DFT results

crystal & symmetry & system & experiment & theory & formation energy per atom [eV per atom] \\
\hline
orthorhombic IrFeSr4O8 & Cmmm & - & - & r2SCAN meta-GGA & -2.4 \\
monoclinic FePO4·H2O & C2/c & - & - & r²SCAN+U & -1.9 \\
orthorhombic thallium nitrite & Amm2 & - & TlNO2 (cubic, Pm-3m): formation enthalpy -142 kJ/mol (298 K) & r2SCAN meta-GGA & -0.4 \\
cubic CoTlRb2Cl6 & Fm-3m & without spin polarization & - & r²SCAN+rVV10 & -1.5 \\
Tl6HgO4 & P-3m1 & - & - & r²SCAN+rVV10 & -0.6 \\
cubic rubidium perchlorate & F-43m & - & RbClO4 (Pnma): formation enthalpy -437 kJ/mol (at 298 K) & DFT (PBE) & -0.6 \\
monoclinic PtPb2I6 & P21/c & - & - & r²SCAN+rVV10 & -0.5 \\
tetragonal WCrCl6F & P42/mmc & - & - & r²SCAN+U & -1.3 \\
rhombohedral TlCs4Br5 & R-3m & - & - & r²SCAN+rVV10 & -1.8 \\
rhombohedral NiTiO6H6 & R3 & - & - & r²SCAN+U+rVV10 & -1.6 \\
tetragonal Mn3TiN & P4/nmm & - & - & r2SCAN meta-GGA & -0.7 \\
trigonal Al3RhNi2 & P-3m1 & - & - & r2SCAN meta-GGA & -0.8 \\
triclinic Li5O4B & P1 & - & - & r2SCAN meta-GGA & -2.2 \\
tetragonal Mn2CaSb2 & P4mm & - & - & r2SCAN meta-GGA & -0.6 \\
tetragonal InPt2Hf2 & P4/mbm & - & - & DFT (PBE) & -0.9 \\
Mn3Si2 & I4/mmm & - & - & r2SCAN meta-GGA & -0.1 \\
Co2TeO6 & P312 & - & - & r²SCAN+U & -1.1 \\
monoclinic Mg(OH)2·H2O & C2 & - & - & vdW-DF-cx & -1.5 \\
rhombohedral MnLiH3 & R3c & - & - & r2SCAN meta-GGA & -0.2 \\
orthorhombic NiYbC2 & Amm2 & - & - & r2SCAN meta-GGA & -0.4 \\
orthorhombic palladium(II) chloride & Cccm & - & PdCl2 (phase not stated): formation enthalpy -171.5 kJ/mol (298 K) & r²SCAN+rVV10 & -0.6 \\
hexagonal Zr2N2Se & P63/mmc & - & - & r2SCAN meta-GGA & -1.9 \\
Li2ZnGeO4 & Pc & - & - & r2SCAN meta-GGA & -2.0 \\
rhombohedral Bi2Ge3Te6 & R-3m & - & formation enthalpy -234 kJ/mol & r²SCAN+rVV10 & -0.1 \\